Calculated properties

crystal; symmetry; system; method; remark; result; measured
Ag2GeS3; Cc; -3% biaxial strain in the (001) plane; PBEsol; -; V/N 21 Å³/atom; unstrained Ag2GeS3 (Cmc21): volume = 22.06 Å³/atom (diffraction)
Mn2Nb2Cr3Ru; Pmmm; -; MACE-MPA-0 (machine-learned potential); -; bulk modulus K 205 GPa; -
hexagonal gold cobalt sulfide AuCoS2; #194; -; HSE06; -; calculated VBM–CBM gap 1.2 eV; -
tetragonal barium indium oxide Ba3In2O6; #139; -; SevenNet-0 (machine-learned potential); -; formation energy per atom -2.2 eV per atom; -
Hf2S3Te; P3m1; -; rVV10; without LO-TO splitting; highest optical phonon frequency at Γ 307 cm⁻¹; -
trigonal potassium cadmium chromium bromide KCdCrBr6; #149; biaxially strained by +0.5% in the (0001) plane; HSE06; -; ε_zz (z normal to the (0001) plane) -0.666 %; -
rhombohedral cesium uranium fluoride CsUF6; #148; -; LDA; -; maximum atom-resolved spin moment 0.930 μB; -
orthorhombic intermetallic SrIrPd; #74; -; SevenNet-0 (machine-learned potential); -; formation energy per atom -0.4 eV per atom; -